Simulation summary

| formula | space group | system | functional | remark | result | expt. |
|---|---|---|---|---|---|---|
| Li2RhGa | F-43m | neutral Rh-on-Ga antisite, 32-atom cell | SCAN+rVV10 | doubtful: the cell isn't fully relaxed | density of electronic states g(E) within roughly 0.4 eV on either side of the Fermi level 0.389 states/eV per atom | - |
| Ag3CuF8 | R-3m | neutral Cu-on-Ag antisite, 24-atom cell | DFT (r2SCAN) | - | mean outward displacement of first-shell atoms from the defect site -0.272 Å; max. displacement of host atoms 0.344 Å | - |
| Ga2InZr2 | P4/mbm, tetragonal | neutral V_Zr center, 30-atom simulation cell, with respect to the elemental phases | r2SCAN+SOC | doubtful: it includes the strain energy of another functional's geometry | E_f 2.44 eV | - |
| Sc2BaS3 | P-3m1, trigonal | Ta_Sc center, 1/8 substitution | DFT (LDA) | doubtful: it includes the strain energy of another functional's geometry | substitution energy 3.12 eV | - |
| V6RuCo | Pm-3 | - | MS-PBEl | - | density of electronic states g(E) within roughly 0.4 eV on either side of the Fermi level 0.853 states/eV per atom | - |
| MnKRb2F6 | I4/m, tetragonal | neutral V_F center (6-fold site), 30 atoms per supercell | DFT (r2SCAN) | - | max. displacement of host atoms 0.176 Å | - |
| RhBaSbO6 | P312, trigonal | Pd_Rh center, 1/6 substitution | DFT (r2SCAN) | - | lattice parameter along the a axis 5.266 Å; c-axis lattice parameter 5.783 Å; doped-site bond distance d_avg, averaged over the 6 nearest neighbours 2.002 Å; volumetric strain based on volume per atom 0.070 % | - |
| WTa2TiN4 | P3m1, trigonal | Pb_Ta center (site 1 of 2), 1/8 substitution | DFT (r2SCAN) | - | lattice parameter along the a axis 2.914 Å; c-axis lattice parameter 11.55 Å; doped-site bond distance d_avg, averaged over the 6 nearest neighbours 2.424 Å; volumetric strain based on volume per atom 2.515 % | - |
| Sc3Sb2Te | C2/m | (010) surface, 12.3 Å film | hybrid DFT (HSE06) | - | density of electronic states g(E) within roughly 0.2 eV on either side of the Fermi level 0.533 states/eV per atom | - |
| GaPtSi | F-43m, cubic | neutral Si_Ga center, 48 atoms per supercell | hybrid DFT (HSE06) | doubtful | density of electronic states g(E) within roughly 0.4 eV on either side of the Fermi level 0.325 states/eV per atom | - |
| ordered Ga2SiTe0.5Se0.5 | I-4, tetragonal | - | DFT (r2SCAN) | - | transverse sound velocity vt of the polycrystalline aggregate 2.825 km s⁻¹; ΘD (elastic) 321.7 K | - |
| GaTi8C4 | C2/m, monoclinic | Sc_Ti center (site 2 of 2), 1/16 substitution | DFT (r2SCAN) | - | density of electronic states g(E) within roughly 0.4 eV on either side of the Fermi level 0.560 states/eV per atom | - |
| Zr10Ga3Sb3 | P-62m | neutral Zr vacancy (8-fold site), 32-atom cell, from the pure elements | MACE-MPA-0 (machine-learned potential) | - | E_f 1.84 eV | - |
| half-Heusler TiPtGe | F-43m | Te substituting for Ge, 25% Te | DFT (r2SCAN) | - | total spin moment per cell 2 Bohr magnetons; largest local spin magnetic moment μ_spin 0.566 Bohr magnetons | - |
| TiAgYS4 | Imma, orthorhombic | - | hybrid DFT (HSE06) | - | energy at which optical absorption first reaches 10 per micrometre 2.194 eV; reflectivity at 589 nm 29.55 %; refractive index at 589 nm 3.348; absorption index k at 589 nm 0.327; refractive index at 193 nm 1.943; absorption index k at 193 nm 1.190 | - |
| In4GaTe3Se2 | R-3m | (11-20) surface, 4.2 Å film | hybrid DFT (HSE06) | doubtful: it includes the strain energy of another functional's geometry | γ_surf 0.08 J/m^2 | - |
| ordered Zr0.6Ti0.4N | Immm, orthorhombic | (010) surface, 8.9-Å-thick slab | hybrid DFT (HSE06) | - | density of electronic states g(E) within roughly 0.2 eV on either side of the Fermi level 0.431 states/eV per atom | - |
| InV2 | I4/mmm, tetragonal | (100) surface, 6.3-Å-thick slab | HSE12s | - | electron work function 3.47 eV | - |
| Ru | Fm-3m | (110) surface, 16.0 Å film | r2SCAN+SOC | - | calculated E_gap 0.00 eV | bulk Ru (P63/mmc): band gap = 0 eV (a metal, no gap) |
| YRh3Sn2 | P6mm | neutral Rh-on-Sn antisite, 36-atom cell, from the pure elements | r2SCAN+D3(BJ) | - | E_f 2.30 eV | - |
| cation-ordered rock-salt trilithium niobate | - | - | HISS | - | calculated largest spacing between adjacent energy levels near the Fermi level 6.491 eV; calculated ε(lowest unoccupied) − ε(highest occupied) 6.491 eV | - |
| hexagonal cesium cadmium tribromide | - | Hg_Cd center, 1/12 substitution | DFT-PBEsol | - | calculated largest spacing between adjacent energy levels near the Fermi level 2.424 eV; calculated ε(lowest unoccupied) − ε(highest occupied) 2.424 eV | undoped CsCdBr3 (P63/mmc): optical gap = 4.1 eV (experimental value quoted from earlier work) |
| LiAlSi2O6 | C2/c | (001) surface, 7.4 Å film | HISS | - | calculated E_gap 5.87 eV | - |
| Hf2CSn | R-3m, rhombohedral | vanadium replacing hafnium, 1/14 substitution | DFT (r2SCAN) | - | lattice parameter along the a axis 3.331 Å; c-axis lattice parameter 21.59 Å; doped-site bond distance d_avg, averaged over the 3 nearest neighbours 2.121 Å; volumetric strain based on volume per atom -1.395 % | - |